tetragonal Mg3Rh2Cu in P4/mmm, no. 123 by PBEsol -> bulk modulus 107 GPa
inverse Heusler Mn2NiGa in F-43m, no. 216 by PBEsol (remark: doubtful) -> magnetic moment 0.34 μB/atom
orthorhombic BaSrIn2N2 in Imma, no. 74 by SCAN+rVV10 -> formation energy -0.61 eV/atom
tetragonal Ag2HgSnSe4 in I-42m, no. 121 by HSE06 -> volume 28.4 Å³/atom [observed: Ag2HgSnSe4 (Pmn21): volume = 27.13 Å³/atom (diffraction)]
trigonal In4PSb3 in P3m1, no. 156 by PET-OMat-S (machine-learned potential) -> lowest optical phonon at the zone centre (negative if imaginary) 24.47 cm⁻¹
α-Ti in P63/mmc, +3% shear strain between [11-20] and [1-100] by r2SCAN -> mean distance to the nearest neighbour 2.858 Å, shortest distance from Ti to its first shell of neighbours 2.858 Å, longest distance from Ti to its first shell of neighbours 2.974 Å
Cd3HgSe2Te2 in P3m1 by PET-OMat-S (machine-learned potential) -> elastic constant C44 12.60 GPa, Poisson's ratio (Hill average) 0.336, longitudinal speed of sound in a polycrystal 3.087 km/s, transverse speed of sound in a polycrystal 1.534 km/s, elastic Debye temperature 159.4 K
monoclinic GaAlN2 in P2/m, no. 10 by PBEsol -> formation energy -0.74 eV/atom